DFT results

La2Sc4InGaN8 in Cmmm was studied in PBEsol, where its crystallographic density Dx equals 5.949 g/cm3, its mean nearest-neighbor separation equals 2.222 Å, its a-axis lattice constant equals 6.815 Å, its b equals 9.059 Å, its lattice constant c equals 6.819 Å and its avg. NN distance at the La site (6 neighbors) equals 2.414 Å. Within PBEsol, ZrSiC2 in Cm is found to have a crystallographic density Dx of 4.541 g/cm3, a mean nearest-neighbor separation of 1.978 Å, an a-axis lattice constant of 14.75 Å, a b of 3.284 Å, a lattice constant c of 6.659 Å and a conventional unit cell angle β of 102.9 deg. Within PBE, KAlHf2S5O in Amm2 is found to have a crystallographic density Dx of 4.342 g/cm3, a mean nearest-neighbor separation of 2.307 Å, an a-axis lattice constant of 4.938 Å, a b of 9.089 Å, a lattice constant c of 10.21 Å and an avg. NN distance at the K site (10 neighbors) of 3.395 Å. Within PBEsol, cubic BZO in Pm-3m (-1.6% [110] uniaxial strain) is found to have a crystallographic density Dx of 6.288 g/cm3, a mean nearest-neighbor separation of 2.254 Å, a minimum first-shell distance around Zr of 2.085 Å, a longest center-to-vertex distance in the Zr coordination polyhedron of 2.101 Å and an average Poisson strain of 0.426 %. As measured, unstrained BaZrO3 (cubic, Pm-3m) has a density of 6.26 g/cm³ (theoretical density). cubic perovskite calcium titanium oxide was studied in r²SCAN, where its crystallographic density Dx equals 3.949 g/cm3, its mean nearest-neighbor separation equals 2.086 Å, its a-axis lattice constant equals 3.852 Å and its minimum distance from Ti to any other atom equals 1.926 Å. As measured, it has a = 3.81 Å (perovskite (E2_1), indexed as cubic perovskite type). As measured, CaTiO3 (Pnma) has a density of 4.1 g/cm³ (293 K). Within PBEsol, InGaPSb in R3m is found to have a crystallographic density Dx of 5.208 g/cm3, a mean nearest-neighbor separation of 2.476 Å, an a-axis lattice constant of 4.238 Å, a lattice constant c of 20.74 Å and an avg. NN distance at the P site (4 neighbors) of 2.523 Å. Within PBE, LiNbO3 in Cmcm is found to have a crystallographic density Dx of 3.432 g/cm3, a mean nearest-neighbor separation of 1.913 Å, an a-axis lattice constant of 6.607 Å, a b of 7.643 Å, a lattice constant c of 5.667 Å and a minimum distance from Nb to any other atom of 1.785 Å. As measured, LiNbO3 (trigonal, R3c) has a density of 4655 kg/m³ (298 K). NaLiTa2O6 in P4/mmm was studied in PBEsol, where its crystallographic density Dx equals 6.618 g/cm3, its mean nearest-neighbor separation equals 2.133 Å, its a-axis lattice constant equals 5.573 Å, its lattice constant c equals 3.941 Å and its avg. NN distance at the Na site (12 neighbors) equals 2.789 Å. Within PBE+D3(BJ), NbSn3S2Se6 in P3m1 is found to have a crystallographic density Dx of 5.767 g/cm3, a mean nearest-neighbor separation of 2.649 Å, an a-axis lattice constant of 3.707 Å, a lattice constant c of 23.88 Å and an avg. NN distance at the Nb site (6 neighbors) of 2.597 Å. BaPbIrO4 in I4mm was studied in PBEsol, where its crystallographic density Dx equals 9.853 g/cm3, its mean nearest-neighbor separation equals 2.155 Å, its a-axis lattice constant equals 3.951 Å, its lattice constant c equals 12.97 Å and its avg. NN distance at the Pb site (9 neighbors) equals 2.683 Å. BaSnTi2O6 in P4/mmm was studied in PBEsol, where its crystallographic density Dx equals 6.090 g/cm3, its mean nearest-neighbor separation equals 2.122 Å, its a-axis lattice constant equals 3.940 Å, its lattice constant c equals 7.864 Å and its avg. NN distance at the Sn site (12 neighbors) equals 2.766 Å. NbReS4 in P-6m2 was studied in PBE+D3(BJ), where its crystallographic density Dx equals 6.343 g/cm3, its mean nearest-neighbor separation equals 2.424 Å, its a-axis lattice constant equals 3.260 Å, its lattice constant c equals 11.59 Å and its avg. NN distance at the Nb site (6 neighbors) equals 2.455 Å. MnFeCo3Pt3 in P4mm was studied in PBE, where its crystallographic density Dx equals 13.70 g/cm3, its mean nearest-neighbor separation equals 2.552 Å, its a-axis lattice constant equals 3.806 Å, its lattice constant c equals 7.302 Å and its avg. NN distance at the Pt site (12 neighbors) equals 2.717 Å. Within PBEsol, YBi2Pb in P4/mmm is found to have a crystallographic density Dx of 10.34 g/cm3, a mean nearest-neighbor separation of 3.365 Å, an a-axis lattice constant of 5.133 Å, a lattice constant c of 4.352 Å and an avg. NN distance at the Y site (12 neighbors) of 3.453 Å. AuSb2GaTe5 in P-3m1 (P-3m1 chemical order, 0% hetero-pairs) was studied in rVV10, where its crystallographic density Dx equals 6.982 g/cm3, its mean nearest-neighbor separation equals 3.014 Å, its a-axis lattice constant equals 4.327 Å and its lattice constant c equals 33.68 Å. YCuAl in P-62m was studied in PBEsol, where its crystallographic density Dx equals 5.355 g/cm3, its mean nearest-neighbor separation equals 2.713 Å, its a-axis lattice constant equals 6.985 Å, its lattice constant c equals 3.951 Å and its mean first-shell distance ⟨R⟩ for the Cu site equals 2.768 Å. In experiments on YCuAl (P-62m), a = 7.046, c = 4.038 Å (hexagonal ZrNiAl type, 300 K, powder XRD). CoFe3B2 in Fmm2 was studied in PBE, where its crystallographic density Dx equals 7.709 g/cm3, its mean nearest-neighbor separation equals 2.137 Å, its a-axis lattice constant equals 4.213 Å, its b equals 7.100 Å, its lattice constant c equals 7.146 Å and its avg. NN distance at the Fe site (15 neighbors) equals 2.481 Å. MnNbSe4 in P-6m2 was studied in rev-vdW-DF2, where its crystallographic density Dx equals 6.312 g/cm3, its mean nearest-neighbor separation equals 2.534 Å, its a-axis lattice constant equals 3.424 Å, its lattice constant c equals 12.01 Å and its avg. NN distance at the Mn site (6 neighbors) equals 2.469 Å. Within PBEsol, In2GaSb3 in Imm2 is found to have a crystallographic density Dx of 5.660 g/cm3, a mean nearest-neighbor separation of 2.708 Å, an a-axis lattice constant of 4.512 Å, a b of 13.54 Å, a lattice constant c of 6.385 Å and an avg. NN distance at the Sb site (4 neighbors) of 2.766 Å. Co2CdZnO4 in Cm was studied in PBE (remark: not the ground state), where its crystallographic density Dx equals 5.684 g/cm3, its mean nearest-neighbor separation equals 2.002 Å, its a-axis lattice constant equals 12.33 Å, its b equals 3.321 Å, its lattice constant c equals 5.784 Å and its conventional unit cell angle β equals 117.5 deg. Mg4Te3Se in P-43m was studied in r²SCAN, where its crystallographic density Dx equals 3.663 g/cm3, its mean nearest-neighbor separation equals 2.679 Å, its a-axis lattice constant equals 6.328 Å and its avg. NN distance at the Mg site (4 neighbors) equals 2.742 Å. GaBN2 in P-6m2 was studied in r2SCAN+rVV10, where its crystallographic density Dx equals 3.603 g/cm3, its mean nearest-neighbor separation equals 1.689 Å, its a-axis lattice constant equals 2.926 Å, its lattice constant c equals 6.749 Å and its avg. NN distance at the Ga site (3 neighbors) equals 1.689 Å. Within PBEsol, Ag2Ga2SeS3 in P1 (P1 chemical order, 50% hetero-pairs) is found to have a crystallographic density Dx of 4.949 g/cm3, a mean nearest-neighbor separation of 2.327 Å, an a-axis lattice constant of 6.866 Å, a b of 6.932 Å and a lattice constant c of 7.925 Å. Within LDA, Fe4As in Pm-3m is found to have a crystallographic density Dx of 6.641 g/cm3, a mean nearest-neighbor separation of 2.279 Å, an a-axis lattice constant of 4.209 Å and an avg. NN distance at the As site (6 neighbors) of 2.105 Å. ZrAlFe4 in Pmma (ferromagnetic (110) sheets with alternating magnetization) was studied in PBEsol, where its crystallographic density Dx equals 7.567 g/cm3 and its mean nearest-neighbor separation equals 2.417 Å. Within PBEsol, calcium fluoride in Fm-3m (+2% [001] uniaxial strain) is found to have a crystallographic density Dx of 3.209 g/cm3, a mean nearest-neighbor separation of 2.359 Å, a minimum first-shell distance around F of 2.359 Å, a longest center-to-vertex distance in the F coordination polyhedron of 2.359 Å and an average Poisson strain of -0.437 %. Experimentally, unstrained CaF2 (fluorite, Fm-3m) has a density of 3.2 g/cm³ (specific gravity). CdFeTe2 in P-4m2 was studied in PBE, where its crystallographic density Dx equals 5.587 g/cm3, its mean nearest-neighbor separation equals 2.679 Å, its a-axis lattice constant equals 4.468 Å, its lattice constant c equals 6.306 Å and its avg. NN distance at the Fe site (4 neighbors) equals 2.617 Å. SrAl2PbO6 in Imm2 was studied in PBE, where its crystallographic density Dx equals 6.654 g/cm3, its mean nearest-neighbor separation equals 1.994 Å, its a-axis lattice constant equals 5.470 Å, its b equals 7.648 Å, its lattice constant c equals 5.307 Å and its avg. NN distance at the Pb site (5 neighbors) equals 2.242 Å. Sn in Imma was studied in PBE, where its crystallographic density Dx equals 6.949 g/cm3, its mean nearest-neighbor separation equals 3.077 Å, its a-axis lattice constant equals 5.745 Å, its b equals 6.116 Å, its lattice constant c equals 3.229 Å and its minimum distance from Sn to any other atom equals 3.077 Å. Experiment gives Sn (A5, I41/amd) a density of 7.3 g/cm³ (298 K). Sb in P4/mmm was studied in PBEsol, where its crystallographic density Dx equals 7.055 g/cm3, its mean nearest-neighbor separation equals 3.046 Å, its a-axis lattice constant equals 3.067 Å, its lattice constant c equals 3.046 Å and its avg. NN distance at the Sb site (6 neighbors) equals 3.060 Å. Measurements on Sb (R-3m) find a density of 6.69 g/cm³ (300 K). TaSiCSn in Pmm2 was studied in r²SCAN, where its crystallographic density Dx equals 8.357 g/cm3, its mean nearest-neighbor separation equals 2.135 Å, its a-axis lattice constant equals 2.984 Å, its b equals 3.102 Å, its lattice constant c equals 7.293 Å and its avg. NN distance at the Ta site (2 neighbors) equals 2.699 Å. gamma-yttrium pyrosilicate was studied in PBE, where its crystallographic density Dx equals 3.958 g/cm3, its mean nearest-neighbor separation equals 1.755 Å, its a-axis lattice constant equals 4.752 Å, its b equals 10.91 Å, its lattice constant c equals 5.636 Å and its conventional unit cell angle β equals 96.19 deg. As measured, it has a density of 4.04 g/cm³ (γ, theoretical (X-ray) density).